Computed values

With GFN1-xTB (tight binding), we obtain for 2H-gallium monoarsenide ((0001) biaxial strain, ε = +3%) (remark: without LO-TO splitting) a highest zone-center phonon of 207 cm⁻¹. As measured, GaAs (P63mc) has a highest zone-centre phonon of 267 cm⁻¹ (nanostructure, Raman scattering at room temperature).
Calculations on Mg4CdZnO6 (space group P-3m1) with PET-OMat-S (machine-learned potential) (remark: without LO-TO splitting) yield a highest zone-center phonon of 619 cm⁻¹.
Calculations on zinc germanium dinitride (space group R3m) with PET-MAD-S 1.6+D3(BJ) (machine-learned potential) (remark: without LO-TO splitting) yield a highest zone-center phonon of 809 cm⁻¹. When ZnGeN2 (Pna21) is measured, the highest zone-centre phonon is 785.9 cm⁻¹ (single crystal, polarized micro-Raman).
Calculations on aluminium arsenide (space group P6₃/mmc) with DFT-LDA (remark: without LO-TO splitting) yield a highest zone-center phonon of 439 cm⁻¹. In the lab, AlAs (zinc blende, F-43m) shows a highest zone-centre phonon of 363 cm⁻¹ (Raman).
Calculations on In₄N₂PSb (space group Cm) with PET-OMat-S (machine-learned potential) (remark: without LO-TO splitting) yield a highest zone-center phonon of 472 cm⁻¹.
Calculations on Ag₃CuIn₈ intermetallic (space group C222) with PET-MAD-S 1.6 (machine-learned potential) (remark: without LO-TO splitting) yield a highest zone-center phonon of 182 cm⁻¹.
Calculations on β-platinic oxide ((001) biaxial strain, ε = -2.4%) with DFT (PBE) (remark: without LO-TO splitting) yield a highest zone-center phonon of 705 cm⁻¹. In experiments on unstrained PtO2 (α, P-3m1), the highest zone-centre phonon is 560 cm⁻¹ (Eg, highest of Raman-active modes only, Raman scattering).
With DFT (PBEsol), we obtain for In2Al2P3Sb (space group Pm) (remark: without LO-TO splitting) a highest zone-center phonon of 373 cm⁻¹.
Calculations on ordered Ga₀.₅Al₀.₅As₀.₅Sb₀.₅ (space group R3m) ((0001) biaxial strain, ε = +1.6%) with DFT (PBE) (remark: without LO-TO splitting) yield a highest zone-center phonon of 307 cm⁻¹.
Calculations on gallium mononitride (at 5 GPa) with DFT (PBE) (remark: without LO-TO splitting) yield a highest zone-center phonon of 677 cm⁻¹. Measurements on GaN (P63mc) at ambient pressure find a highest zone-centre phonon of 692 cm⁻¹ (300 K, inelastic x-ray scattering).
Calculations on copper monoxide (space group P4₂/mmc) ((001) biaxial strain, ε = +0.75%) with PET-OMAD-S (machine-learned potential) (remark: without LO-TO splitting) yield a highest zone-center phonon of 531 cm⁻¹. In the lab, unstrained CuO (monoclinic (tenorite), C2/c) shows a highest zone-centre phonon of 625 cm⁻¹ (powder, 300 K, Raman spectroscopy).
With PBEsol+D3, we obtain for In₃P₂As (space group Imm2) (remark: without LO-TO splitting) a highest zone-center phonon of 331 cm⁻¹.
Calculations on Mg₃SSeTe (space group Imm2) with MACE-MPA-0 (machine-learned potential) (remark: without LO-TO splitting) yield a highest zone-center phonon of 313 cm⁻¹.
Calculations on Ag₂PdAl intermetallic (space group F4̄3m) with PET-MAD-S 1.6 (machine-learned potential) (remark: without LO-TO splitting) yield a highest zone-center phonon of 204 cm⁻¹.
Calculations on AgCoAl intermetallic (space group I4mm) with DFT (r2SCAN) (remark: without LO-TO splitting) yield a highest zone-center phonon of 317 cm⁻¹.
Calculations on ordered AlAs₀.₅P₀.₅ (space group P3m1) with DFT (PBE) (remark: without LO-TO splitting) yield a highest zone-center phonon of 404 cm⁻¹.
With PET-OMat-S (machine-learned potential), we obtain for platinum monosilicide (space group P4/nmm) (remark: without LO-TO splitting) a highest zone-center phonon of 373 cm⁻¹.
Calculations on TiMo intermetallic (space group Cmmm) (+2.4% [100]/[010] shear strain) with AM05 (remark: without LO-TO splitting) yield a highest zone-center phonon of 241 cm⁻¹.
With MACE-MPA-0 (machine-learned potential), we obtain for MgZnSn2O6 (space group R3) (remark: without LO-TO splitting) a highest zone-center phonon of 596 cm⁻¹.
Calculations on SrTiN2 (space group P-6m2) with DFT (PBE) (remark: without LO-TO splitting) yield a highest zone-center phonon of 617 cm⁻¹.
Calculations on WSi (tungsten silicide) (space group P6̄m2) with PET-OMat-S (machine-learned potential) (remark: without LO-TO splitting) yield a highest zone-center phonon of 400 cm⁻¹.
Calculations on YLu₃Ni₄Sb₄ (yttrium lutetium nickel antimonide) (space group P4̄3m) with DFT (r2SCAN) (remark: without LO-TO splitting) yield a highest zone-center phonon of 215 cm⁻¹.
With SevenNet-0 (machine-learned potential), we obtain for Sr₂TiNbO₆ (strontium titanium niobium oxide) (space group P4/mmm) (remark: without LO-TO splitting) a highest zone-center phonon of 582 cm⁻¹.
With DFT-LDA, we obtain for ordered Sn₀.₅Si₀.₅S₂ (space group P4̄m2) (remark: without LO-TO splitting) a highest zone-center phonon of 592 cm⁻¹.